## NaTbS₂ (11-20) surface in R-3m, 4.0 Å slab
HSE06 hybrid DFT results
largest atomic spin magnetic moment: 5.915 μB

## Gd₂ZrO₅ (001) surface in Cmcm, 10.9 Å slab
r2SCAN meta-GGA results
largest atomic spin magnetic moment: 6.750 μB

## In₃Ga₂AlP₆ in Pm, neutral indium monovacancy (site 3 of 3), calculated in a cell of 24 atoms
r2SCAN meta-GGA results
largest atomic spin magnetic moment: 0.196 μB

## pyrite-type iron difluoride
r2SCAN meta-GGA results
largest atomic spin magnetic moment: 3.728 μB
expt.: FeF2 (P42/mnm): ordered moment 4 μB (for Fe, 23 K)

## V8AlGe2 in C2/m, (001) surface, 11.2 Å film
r²SCAN+D3(BJ)-ATM results
remark: doubtful
largest atomic spin magnetic moment: 2.373 μB

## rhombohedral double perovskite La₂MnNiO₆
r2SCAN meta-GGA results
largest atomic spin magnetic moment: 2.771 μB
expt.: La2MnNiO6 (double perovskite): ordered moment 3 μB (ceramic, for Mn, neutron diffraction)

## VH₄O₂ICl in Cm
AM05 results
remark: not the ground state
largest atomic spin magnetic moment: 2.735 μB

## defect chalcopyrite manganese selenogallate
LAK results
largest atomic spin magnetic moment: 4.387 μB
expt.: ordered moment 4.8 μB (for Mn, neutron powder diffraction at 4.2 and 3 K)

## LiFeHf₂O₆ in R3
WC results
largest atomic spin magnetic moment: 3.968 μB

## GeSbF₅ in P1, tin substituting for antimony (site 2 of 2), 1 out of 4
rVV10 results
remark: doubtful
largest atomic spin magnetic moment: 0.217 μB

## TaPO₅ in P4/nmm, neutral tantalum monovacancy, calculated in a cell of 28 atoms
r2SCAN meta-GGA results
remark: doubtful: differences from other cells or methods may come from unequal k-meshes, smearings or other settings
largest atomic spin magnetic moment: 1.843 μB

## NiGeO₃ (11-20) surface in R-3, 9.9 Å slab
r2SCAN meta-GGA results
largest atomic spin magnetic moment: 1.688 μB

## V₂CdBr₆, two-dimensional crystal
DFT (PBEsol) results
largest atomic spin magnetic moment: 2.615 μB

## BaFeO₆I in P312
HSE06 hybrid DFT results
remark: not the ground state
largest atomic spin magnetic moment: 4.173 μB

## CoPt₂Ni₃ (10-10) surface in P-3m1, 9.1 Å slab
HSE12s results
remark: doubtful: the run may have ended in a false, metastable or unconverged electronic or spin state
largest atomic spin magnetic moment: 2.519 μB

## Ruddlesden-Popper Ba₂ZrO₄, cesium substituting for barium, 1 out of 10
r²SCAN+D3(BJ) results
largest atomic spin magnetic moment: 0.209 μB